Calculated properties

compound  symmetry  case  functional  remark  incompressibility [GPa]  experiment
Nb2V2B3  C2/m  -  PBEsol  -  196  -
9R-BaGeO3  R-3m  -  r²SCAN  -  128  -
Mn$_2$Mo$_3$Pt$_2$Ni$_3$  P4/mmm  in the unit cell of Mn$_2$Fe$_3$Pt$_2$Ni$_3$  r²SCAN  doubtful  292  -
InAl4Sb5  Imm2  -  PET-OMat-S (machine-learned potential)  -  45  -
HfGeO$_4$  I4$_1$/amd  -  PBEsol  -  213  HfGeO4 (I41/a): bulk modulus 242 GPa (high-pressure angle-dispersive powder X-ray diffraction)
Ta$_4$V$_3$CrFe$_4$  P2/m  -  PET-OMat-S (machine-learned potential)  -  197  -
Sr$_2$Ti$_2$O$_5$  P4/mmm  -  HSE12s  -  153  -
Zr$_2$ScCo$_3$  Immm  -  MACE-MPA-0 (machine-learned potential)  -  129  -
A15 V$_3$Au  Pm-3n  -  BEEF-vdW  -  185  -
SrCaSnPbTe$_4$  P2/m  -  PET-MAD-S 1.6 (machine-learned potential)  -  38  -
Cd$_3$HgSeS$_3$  Ima2  -  Stillinger-Weber (force field)  -  60  -
CrVO4-type GaPO4  Cmcm  on the lattice of AlPO4  SevenNet-l3i5+D3(BJ) (machine-learned potential)  -  159  -
Ba$_2$SrSn$_2$O$_7$  I4/mmm  -  SevenNet-l3i5 (machine-learned potential)  -  111  -
Ga$_3$AlAsBi$_3$  Pmm2  -  r²SCAN  -  49  -
Hf$_2$FeIn  P4/mmm  -  PET-OMat-S (machine-learned potential)  -  113  -
Y$_2$FeNiGe$_4$  Amm2  -  r²SCAN  -  110  -